Computed values

When the (111) surface of Cr23C6-type Fe23B6 (Fm-3m) is calculated with the study of adsorption in BEEF-vdW (on RPBE's structures), the standard deviation of the oxygen adsorption energy over the BEEF-vdW ensemble is 0.24 eV.
We ran the study of adsorption in HSE06+D4 (starting from r²SCAN's structures) on the (001) tetragonal ordered Zr0.8Ti0.2N surface (No. 87) and found that its adsorption energy of hydrogen from HSE06 with the D4 dispersion correction is -0.28 eV.
We ran r²SCAN on the (101) orthorhombic Sc3InO2 surface (No. 59) and found that its work function φ is 3.51 eV.
When orthorhombic La2ZnO4 (No. 64) (element: O, face: (0 1 0)) is calculated with r²SCAN, the formation energy of a surface O vacancy is 3.99 eV.
We ran r²SCAN0 on Ba8Zr7WO24 (Pm-3m) and found that its computed band-gap energy is 2.07 eV.
We ran r²SCAN on the (001) tetragonal Mn7GeN2 surface (No. 123) and found that its surface formation energy is 1.12 J/m2.
We ran DFT-LDA on orthorhombic Sc5As4Te (No. 71) and found that its magnetic moment is 0.00 μB/atom.
When the (210) surface of WCrB (Pnma) is calculated with the study of adsorption in HSE06 (starting from r²SCAN's structures), the adsorption energy E_ads of H at the HSE06 level is -1.14 eV.
We ran r²SCAN on the (112) tetragonal MgPt5Si surface (No. 123) and found that its work function φ is 5.11 eV.
When monoclinic Zr2AlGe (No. 11) is calculated with r²SCAN, the elongation of the Wulff shape is 1.01, the flatness of the equilibrium crystal shape is 1.09, the area-weighted mean surface energy from the Wulff construction is 1.751 J/m2, the nanoparticle formation energy (size 5 nm) is -0.488 eV per atom and the sphericity of the Wulff shape is 0.92.
When the (001) orthorhombic Sr2Rh3As3 surface (No. 71) is calculated with r²SCAN, the surface formation energy is 0.73 J/m2.
When monoclinic BaMg3Ga2 (No. 12) is calculated with MS2, the atomic volume is 25.3 Å^3/atom.
We ran r²SCAN on the (110) tetragonal GdRu4Sn4Sb2 surface (No. 121) and found that its surface formation energy is 1.36 J/m2.
When orthorhombic Sc6GaSi2 (No. 71) is calculated with r²SCAN, the computed band-gap energy is 0.00 eV.
We ran r²SCAN+rVV10 on monoclinic Ba5In2O2 (No. 12) and found that its density is 5.13 g/cm^3, its energy relative to competing phases is 61 meV per atom, its cohesion energy is 3.96 eV per atom and its Fermi-level density of states is 0.42 per eV per atom.
When tetragonal CdI2 (No. 122) is calculated with r²SCAN+rVV10, the atomic volume is 40.5 Å^3/atom. Measurements on CdI2 (P3m1) find a volume of 35.47 Å³/atom (diffraction).